Q: What does MACE-MPA-0 (machine-learned potential) give for Co2 Si1 (space group P6_3/mmc, no. 194) (under 3 GPa pressure)?
A: The average volume per atom is 11 Å^3/atom.
In experiments on Co2 Si1 (Pnma) at ambient pressure, the volume is 10.89 Å³/atom (diffraction).

Task: estimate the PET-OMat-S (machine-learned potential) result for S1 Se2 Sn5 Te2 (space group Imm2, no. 44).
Answer: average volume per atom 30 Å^3/atom

Q: What does DFT-LDA give for Ge2 Se3 Sn1 (space group C2/m, no. 12) ((010) biaxial strain, ε = +0.75%)?
A: The average volume per atom is 23 Å^3/atom.

Q: What does GGA-PBE give for La1 Lu1 O3 (space group P3m1, no. 156) ((0001) biaxial strain, ε = -1.6%)?
A: The average volume per atom is 14 Å^3/atom.

Q: What does GGA-PBE give for Mg3 S4 Zn1 (space group Pm-3m, no. 221)?
A: The average volume per atom is 18 Å^3/atom.

Q: What does GGA-PBE give for MgMnOS (space group Cm) (+2.4% uniaxial strain along [100])?
A: The average volume per atom is 14 Å^3/atom.

Q: What does GGA-PBEsol give for thiospinel NiCo2S4 ((001) biaxial strain, ε = -0.75%)?
A: The average volume per atom is 14 Å^3/atom.

Task: estimate the rSCAN result for Sb2 V1 W1 (space group P-6m2, no. 187).
Answer: average volume per atom 19 Å^3/atom

Q: What does GGA-PBE give for InTe-II (under 1.5 GPa pressure)?
A: The average volume per atom is 30 Å^3/atom.
In experiments on InTe (Fm-3m) at ambient pressure, the volume is 29.22 Å³/atom (diffraction).

Q: What does GGA-PBEsol give for C1 Hf1 N1 Ti1 (space group R3m, no. 160)?
A: The average volume per atom is 11 Å^3/atom.

Q: What does MACE-MPA-0 (machine-learned potential) give for KTlCr2F6 (space group Fm-3m) (+1% biaxial strain in the (001) plane) (remark: doubtful: this method may have relaxed the cell to another structure than the given one)?
A: The average volume per atom is 16 Å^3/atom.

Q: What does DFT-LDA give for InGaAl2N4 (space group I-4) (-2.4% uniaxial strain along [100])?
A: The average volume per atom is 11 Å^3/atom.

Task: estimate the PET-OMAD-S (machine-learned potential) result for In1 Ni2 Sb1 (space group Pmn2_1, no. 31) (-1.5% uniaxial strain parallel to [010]).
Answer: average volume per atom 16 Å^3/atom

Task: estimate the SevenNet-l3i5 (machine-learned potential) result for O4 Ti1 Zr1 (space group P2_1/m, no. 11).
Answer: average volume per atom 11 Å^3/atom

Q: What does GGA-PBEsol give for Al1 Ga1 O3 (space group R32, no. 155) ((11-20) biaxial strain, ε = -1.2%)?
A: The average volume per atom is 9 Å^3/atom.

Task: estimate the PET-OMat-S (machine-learned potential) result for Ge2Si (space group Fm-3m).
Answer: average volume per atom 19 Å^3/atom

Q: What does GGA-PBE give for Cr1 Ni1 Te2 (space group P-3m1, no. 164) (-3% uniaxial strain parallel to [11-20])?
A: The average volume per atom is 20 Å^3/atom.

Q: What does PET-OMAD-S (machine-learned potential) give for Ge1 O4 Sn1 (space group I-4m2, no. 119) (+2.4% uniaxial strain parallel to [001])?
A: The average volume per atom is 12 Å^3/atom.

Task: estimate the r2SCAN meta-GGA result for Bi1 O3 Sc1 (space group R3c, no. 161) (under 5 GPa pressure).
Answer: average volume per atom 13 Å^3/atom
Experimentally, Bi1 O3 Sc1 (C2) at ambient pressure has a volume of 13.73 Å³/atom (diffraction).

Q: What does rigid-ion Morse (force field) give for cuprite (Cu2O)?
A: The average volume per atom is 13 Å^3/atom.
In the lab, it shows a volume of 12.97 Å³/atom (diffraction).

Q: What does PBE+D4 give for hexagonal GaTe (space group P6_3/mmc, no. 194)?
A: The average volume per atom is 30 Å^3/atom.
In the lab, GaTe (C2/m) shows a volume of 29.94 Å³/atom (diffraction).

Q: What does DFT-LDA give for In (space group I4/mmm, no. 139)?
A: The average volume per atom is 25 Å^3/atom.
Measurements on it find a volume of 26.02 Å³/atom (diffraction).

Task: estimate the GGA-PBE result for Al5 As5 Ga1 P1 (space group P3m1, no. 156).
Answer: average volume per atom 18 Å^3/atom

Task: estimate the LAK result for LiBaH3 (space group Pm-3m).
Answer: average volume per atom 13 Å^3/atom

Task: estimate the GFN1-xTB (tight binding) result for Ge2 Si5 Sn1 (space group P3m1, no. 156) (under 4 GPa pressure).
Answer: average volume per atom 22 Å^3/atom

Task: estimate the GGA-PBE result for Ge3 K1 P3 (space group Pmc2_1, no. 26).
Answer: average volume per atom 26 Å^3/atom

Task: estimate the vdW-DF-cx result for O5 Ti1 W1 (space group I4mm, no. 107) (under 6 GPa pressure).
Answer: average volume per atom 17 Å^3/atom

Task: estimate the MACE-MPA-0 (machine-learned potential) result for Ga1 N4 Y3 (space group Pm-3m, no. 221).
Answer: average volume per atom 14 Å^3/atom

Task: estimate the GGA-PBEsol result for Hf2 S7 Se1 Sn2 (space group Cm, no. 8) (+1% uniaxial strain parallel to [001]).
Answer: average volume per atom 23 Å^3/atom

Task: estimate the GGA-PBEsol result for Cd3 O10 Se3 (space group P2_1, no. 4) ((010) biaxial strain, ε = -3%).
Answer: average volume per atom 14 Å^3/atom
Measurements on unstrained Cd3 O10 Se3 (P21) find a volume of 14.24 Å³/atom (293 K, diffraction).

Task: estimate the DFT-LDA result for Fe2 Pt3 (space group R-3m, no. 166) ((0001) biaxial strain, ε = -1.5%).
Answer: average volume per atom 13 Å^3/atom

Task: estimate the GGA-PBEsol result for Co2 Zr1 (space group Fd-3m, no. 227).
Answer: average volume per atom 13 Å^3/atom
Experimentally, Co2 Zr1 (Fd-3m) has a volume of 13.89 Å³/atom (diffraction).